{"formula": "Sc2AlN3", "sg": "P-3m1", "xc": "HSE03", "calculated energy band gap [eV]": 1.2}
{"formula": "S3 Se2 Sn6 Te1", "sg": "Cm", "xc": "r2SCAN meta-GGA", "calculated energy band gap [eV]": 0.2}
{"formula": "Cu2HgGeS2Te2", "sg": "Fmm2", "case": "-0.8% biaxial strain in the (010) plane", "xc": "HSE06 hybrid DFT", "remark": "doubtful", "calculated energy band gap [eV]": 0.6}
{"formula": "F6 K1 Ta1", "sg": "R-3m", "xc": "GW (G₀W₀@HSE06)", "calculated energy band gap [eV]": 11.2}
{"formula": "Mn3 N1 Pt1", "sg": "P-4m2", "xc": "rev-vdW-DF2", "calculated energy band gap [eV]": 0.0}
{"formula": "Ba1 Mg1 Sr2 Te4", "sg": "P2/m", "xc": "HSE06 hybrid DFT", "calculated energy band gap [eV]": 2.1}
{"formula": "PbSnS2", "sg": "P63mc", "xc": "PBE0", "calculated energy band gap [eV]": 1.8, "observed": "PbSnS2 (Pnma): optical gap = 1.05 eV"}
{"formula": "Na8 S3 Se1", "sg": "Pm-3m", "xc": "HSE06@PBE", "calculated energy band gap [eV]": 3.3}
{"formula": "Ge1 Pt1 Si2 Sr1", "sg": "Fmm2", "xc": "DFT (PBEsol)", "calculated energy band gap [eV]": 0.0}
{"formula": "La6Cu2SiGeSe14", "sg": "P3", "xc": "HISS+SOC", "calculated energy band gap [eV]": 2.5}
{"formula": "S2 Sn1 Te2 Zr1", "sg": "P3m1", "case": "uniaxial strain ∥ [11-20]: -1.5%", "xc": "HSE06+D3(BJ)", "calculated energy band gap [eV]": 0.0}
{"formula": "Al1 Ga1 Te3", "sg": "Cc", "case": "+2% (100) biaxial strain, out-of-plane dimension fixed", "xc": "LAK", "calculated energy band gap [eV]": 0.9}
{"formula": "C4 Si1 Ta1 Zr2", "sg": "P3m1", "xc": "r2SCAN meta-GGA", "calculated energy band gap [eV]": 0.0}
{"formula": "Ba1 Ca4 O5", "sg": "C2/m", "case": "in the BaSr4O5 lattice", "xc": "r2SCAN+D4", "calculated energy band gap [eV]": 3.7}
{"formula": "Cd1 Pb2 S4 Sn1", "sg": "R-3m", "case": "in the Pb2CdSnSe4 lattice", "xc": "HSE06 hybrid DFT", "calculated energy band gap [eV]": 1.1}
{"formula": "Ba2 O6 Ta1 Tl1", "sg": "Fm-3m", "case": "uniaxial strain ∥ [001]: -1.6%", "xc": "HSE06 hybrid DFT", "calculated energy band gap [eV]": 4.0}
{"formula": "As2Se3", "sg": "P-3m1", "case": "+0.8% biaxial strain in the (0001) plane", "xc": "HSE06+D3", "calculated energy band gap [eV]": 0.9, "observed": "unstrained As2Se3 (amorphous): optical gap = 1.7 eV (optical absorption edge)"}
{"formula": "Al1 S6 W1 Y1", "sg": "P312", "xc": "HISS+SOC", "calculated energy band gap [eV]": 0.7}
{"formula": "Mo1 O12 Y6", "sg": "R-3", "case": "uniaxial strain ∥ [11-20]: +3%, transverse dimensions constant", "xc": "HSEsol", "calculated energy band gap [eV]": 3.6}
{"formula": "Li2 S2 Sr1", "sg": "P-3m1", "xc": "HSE06 hybrid DFT", "calculated energy band gap [eV]": 4.2}
{"formula": "Be4Te3Se", "sg": "Amm2", "xc": "HISS", "calculated energy band gap [eV]": 2.8}
{"formula": "LiYPdSn", "sg": "F-43m", "xc": "PBEsol+DMFT", "calculated energy band gap [eV]": 0.2}
{"formula": "Sr2HfZrO6", "sg": "I4/m", "xc": "HSE06 hybrid DFT", "calculated energy band gap [eV]": 5.4}
{"formula": "Cu1 Mo3", "sg": "Immm", "case": "in the Mo3Ag lattice", "xc": "HSE06 hybrid DFT", "calculated energy band gap [eV]": 0.0}
{"formula": "Cr2 Hf1 Mo2 Zr1", "sg": "Imm2", "xc": "SG4", "calculated energy band gap [eV]": 0.0}
{"formula": "Hg2 Mg1 Te4 Zn1", "sg": "Pmm2", "xc": "GW (G₀W₀@r2SCAN)", "calculated energy band gap [eV]": 1.2}
{"formula": "Al1 Ga3 O8 Zn2", "sg": "R-3m", "xc": "r2SCAN+D4", "calculated energy band gap [eV]": 3.6}
{"formula": "Ba1 Ga2 In2 Mg4 Sr1", "sg": "Amm2", "xc": "r2SCAN+SOC", "calculated energy band gap [eV]": 0.0}
{"formula": "Nb3 Pd1", "sg": "Cmmm", "xc": "HSE06 hybrid DFT", "calculated energy band gap [eV]": 0.0}
{"formula": "Ba1 O8 S2 Zn1", "sg": "R-3", "xc": "DD-r2SCANH", "calculated energy band gap [eV]": 9.6}
{"formula": "β-PtO2", "case": "uniaxial strain ∥ [001]: -4.5%", "xc": "DD-r2SCANH", "calculated energy band gap [eV]": 1.5, "observed": "PtO2 (P-3m1): band gap = 1.3 eV (film, optical)"}
{"formula": "Ga7 In1 S2 Se6", "sg": "P3m1", "case": "uniaxial strain ∥ [11-20]: +2%, transverse dimensions constant", "xc": "rVV10", "remark": "doubtful: the gap is so narrow that the bands may be crossed or inverted", "calculated energy band gap [eV]": 0.1}